## Mo₃Ti₂Nb (Amm2, #38)
r2SCAN+SOC results
volume: 16.1 Å³ per atom

## Ag₃Cu₃NbTa (P4mm, #99)
DFT (PBEsol) results
volume: 14.9 Å³ per atom

## ordered Ta₀.₅Nb₀.₅PO₅ (Amm2, #38)
WC results
volume: 13.5 Å³ per atom

## Pb₄MgSe₄S (Immm, #71)
DFT (PBEsol) results
volume: 26.4 Å³ per atom

## Ni₂YSi₂ (I4/mmm, #139), biaxially strained by +1% in the (110) plane
HSE06 hybrid DFT results
volume: 14.9 Å³ per atom
measured: unstrained Ni2YSi2 (I4/mmm): volume = 14.97 Å³/atom (diffraction)

## ordered CsNa₁.₅Li₀.₅As (Pm, #6)
DFT-LDA results
volume: 29.6 Å³ per atom

## Mg₂CaAs₂ (P-3m1, #164)
optPBE-vdW results
volume: 23.8 Å³ per atom
measured: volume = 23.26 Å³/atom (diffraction)

## AlAuScLi (F-43m, #216)
DFT (PBEsol) results
volume: 16.1 Å³ per atom